AgAlO2 (Pna21), +2.4% biaxial strain in the (010) plane, other dimensions held; HSE06@PBE; calculated smallest direct gap: 2.515 eV
Pb6Se5Te (P-6m2); r2SCAN; calculated smallest direct gap: 1.159 eV
Ag3Br2Cl2Cu (R-3m), at 1 GPa; HSE06; calculated smallest direct gap: 1.774 eV
As3Cd2I (C2/c); PBE; calculated smallest direct gap: 1.076 eV
wurtzite CuI (P6_3mc); PBE+D3(BJ); calculated smallest direct gap: 1.267 eV; vs measured: CuI (zincblende, F-43m): band gap 3.1 eV
ordered Hf0.25Zr0.75S2, free-standing 2D crystal; r2SCAN; calculated smallest direct gap: 1.560 eV
BN (Fmm2); rev-vdW-DF2; calculated smallest direct gap: 4.497 eV; vs measured: BN (hexagonal (layered), P63/mmc): smallest direct gap 6.42 eV (film, 300 K, photocurrent excitation spectroscopy)
PbAl2HfO6 (I-42m); HSE06@PBE; calculated smallest direct gap: 4.630 eV
Al2As4BGa (Cm), +0.8% axial strain in the [100] direction; r2SCAN; calculated smallest direct gap: 0.540 eV
Cd3Ga2SnO8 (Cm), +2.4% biaxial strain in the (001) plane; PBE+D3(BJ); calculated smallest direct gap: 0.557 eV
O6Si2Sn (C222); PBE0; calculated smallest direct gap: 5.899 eV
TlPO3 (P-421c), +1% uniaxial strain along [001]; PBE0@PBE; calculated smallest direct gap: 5.277 eV
WMoO6 (P4mm), +1% biaxial strain in the (001) plane; HSE06@PBE; calculated smallest direct gap: 1.801 eV
xenotime YPO4 (I41/amd), on the lattice of LuPO4; r2SCAN; calculated smallest direct gap: 7.157 eV; vs measured: unstrained YPO4 (I41/amd): band gap 8.1 eV
K2S3 (Cmc2_1), +3% (001) biaxial strain, out-of-plane dimension fixed; LDA; calculated smallest direct gap: 1.265 eV
As3Cd4Cs (P4/mmm); HSEsol; calculated smallest direct gap: 0.747 eV